Cs₃CuS₂ (space group R3̄c, rhombohedral) by r²SCAN+rVV10 => E_f -1.10 eV atom⁻¹
KHF₂ (space group C2, monoclinic) by r2SCAN => mass per unit volume 2.42 g cm⁻³, ΔE vs. competing phases 9 meV atom⁻¹, E_coh 3.65 eV atom⁻¹ [lab value: KHF2 (I4/mcm): density 2.37 g/cm³]
MnBr₂ (space group C2/m, monoclinic) by r²SCAN+rVV10 (remark: the magnetic order is undecided) => largest atom-resolved magnetic moment 4.48 μ_B, magnetic polarization J 0.25 T, E(lowest non-FM order) − E(FM) -37 meV per magnetic atom [lab value: MnBr2 (CdI2 type, P-3m1): ordered moment 5 μB (for Mn)]
KNa₂BO₃ (space group Pmmn, orthorhombic) by G0W0 with the Bethe-Salpeter equation (from r²SCAN) => lowest direct exciton energy (G0W0+BSE) 5.57 eV, calculated binding energy of the exciton associated with the optical gap 1.12 eV
LiRuGe (space group Pnma, orthorhombic) by r2SCAN => E_f -0.31 eV atom⁻¹
Li₂NiH₆ (space group Fm3̄m, cubic) by r2SCAN => mass per unit volume 2.02 g cm⁻³, E_coh 2.68 eV atom⁻¹
MgVO₃ (space group I4₁/amd, tetragonal) by r²SCAN+U => E_f -2.75 eV atom⁻¹
ordered Ge₀.₅Si₀.₅O₂ (space group I4₁md, tetragonal) by r2SCAN => average volume per atom 8.5 A^3/atom
ZrMoBr₂Cl₆ (space group P2, monoclinic) by r²SCAN+U+rVV10 => E(lowest non-FM order) − E(FM) -1 meV per magnetic atom
Be₂HCl₃ (space group Cmcm, orthorhombic) by HSE06 => calculated band gap Eg 7.16 eV
KRuO₃ (space group R3̄, rhombohedral) by r²SCANh => average volume per atom 14.4 A^3/atom
UCo₂Si₂ (space group I4/mmm, tetragonal) by r2SCAN => mass per unit volume 9.26 g cm⁻³, ΔE vs. competing phases -113 meV atom⁻¹, E_coh 5.47 eV atom⁻¹, DOS at the Fermi level 0.55 per eV per atom
NaThFeH₅ (space group Imm2, orthorhombic) by r2SCAN => average volume per atom 10.3 A^3/atom
CdAuI3 (space group R3) by PBE => average volume per atom 67.4 A^3/atom
LuBiF₆ (space group P312, trigonal) by HSE06 => E_f -3.18 eV atom⁻¹
LiVFeSi (space group F4̄3m, cubic) by r2SCAN => calculated band gap Eg 0.58 eV
ordered Cs₀.₅Rb₀.₅I (space group R3̄m, rhombohedral) by diffusion Monte Carlo on cohesion (with LDA's fixed nodes) => diffusion Monte Carlo cohesive energy 2.87 eV atom⁻¹
LaNi₄Cu₂Ge₂ (space group Cmcm, orthorhombic) by r2SCAN => calculated band gap Eg 0.00 eV
V₂O₃F (space group Imma, orthorhombic) by r²SCAN+U+rVV10 => largest atom-resolved magnetic moment 1.46 μ_B, magnetic polarization J 0.56 T, E(lowest non-FM order) − E(FM) 20.4 meV per magnetic atom
Sr₂HfReO₆ (space group I4/m, tetragonal) by r2SCAN => net spin moment 0.00 Bohr magnetons per atom
KNa₂Zn₃P₃ (space group P6₃/mmc, hexagonal) by r2SCAN => average volume per atom 21.2 A^3/atom
La₉Hg₃N₄ (space group P4/mmm, tetragonal), spin polarization neglected by r2SCAN => mass per unit volume 7.88 g cm⁻³, E_coh 4.41 eV atom⁻¹, DOS at the Fermi level 0.70 per eV per atom
NaCuSe (space group P6₃/mmc, hexagonal) by HSE06 => average volume per atom 20.3 A^3/atom [lab value: NaCuSe (P4/nmm): volume 19.11 Å³/atom (diffraction)]
Cd₂SnSe₄ (space group P222₁, orthorhombic) by HSE06 => calculated smallest valence-to-conduction band separation at the same k-point 1.73 eV
ordered Hf₀.₂₅Ti₀.₇₅C (space group Cmmm, orthorhombic) by r2SCAN => calculated band gap Eg 0.00 eV
Na2Ti3O6 (space group C2/m) by r2SCAN => E_f -2.90 eV atom⁻¹
MgCrN₂ (space group I4̄2d, tetragonal) by r²SCAN+rVV10 => net spin moment 0.50 Bohr magnetons per atom
NiCN2 (space group P63/mmc) by HSE06 => calculated smallest valence-to-conduction band separation at the same k-point 3.64 eV
rock salt SnTe (space group Fm3̄m, cubic) by HSEsol => E_f -0.28 eV atom⁻¹ [lab value: formation enthalpy -60.7 kJ/mol (298 K)]
Ba2NiTeO6 (space group R-3m) by PBEsol+DMFT at 600 K => magnetic-ion contribution to the states at the poorer edge of that gap 9 %
TiMn₂ (space group Fd3̄m, cubic) by PBE => net spin moment 0.39 Bohr magnetons per atom
AgFeS₂ (space group I4̄2d, tetragonal) by r²SCAN+rVV10 => net spin moment 0.00 Bohr magnetons per atom